Simulation summary

Q: What does PBE give for chalcopyrite silver indium selenide (I-42d) (at 1.5 gigapascals)?
A: The average volume per atom is 28 Å^3/atom.
Experimentally, AgInSe2 (I-42d) at ambient pressure has a volume of 27.27 Å³/atom (diffraction).

Task: estimate the SevenNet-0 (machine-learned potential) result for Ni2GeSi (P2_1/m) (-2% strain applied along the [010] axis).
Answer: average volume per atom 13 Å^3/atom

Q: What does MACE-MPA-0 (machine-learned potential) give for the lead magnesium sulfide PbMg3S4 (R3m) (at 3 gigapascals)?
A: The average volume per atom is 25 Å^3/atom.

Task: estimate the PET-OMat-S (machine-learned potential) result for the calcium titanium manganese oxide Ca2TiMnO6 (P4/mmm) (remark: not the ground state).
Answer: average volume per atom 11 Å^3/atom

Task: estimate the PBE result for SbNbO4 (Cmmm).
Answer: average volume per atom 14 Å^3/atom
As measured, SbNbO4 (Pna21) has a volume of 13.47 Å³/atom (diffraction).

Task: estimate the vdW-DF result for BiCuSeO (P4/nmm) (-3% biaxial strain in the (110) plane).
Answer: average volume per atom 18 Å^3/atom

Q: What does MACE-MPA-0 (machine-learned potential) give for the lithium cadmium chloride Li6CdCl8 (Fm-3m)?
A: The average volume per atom is 19 Å^3/atom.

Q: What does SevenNet-0 (machine-learned potential) give for the gold aluminum zirconium oxide AuAlZr2O6 (Pmm2)?
A: The average volume per atom is 15 Å^3/atom.

Q: What does PBEsol give for V2Se5 (Pmmn)?
A: The average volume per atom is 25 Å^3/atom.

Task: estimate the PBE result for the hafnium tin sulfide HfSnS4 (R-3m).
Answer: average volume per atom 22 Å^3/atom

Q: What does MACE-MPA-0 (machine-learned potential) give for FePtNi2 intermetallic (Fm-3m)?
A: The average volume per atom is 13 Å^3/atom.

Task: estimate the PET-OMAD-S+D3(BJ) (machine-learned potential) result for the hafnium zirconium tin sulfide HfZrSnS6 (P3m1).
Answer: average volume per atom 21 Å^3/atom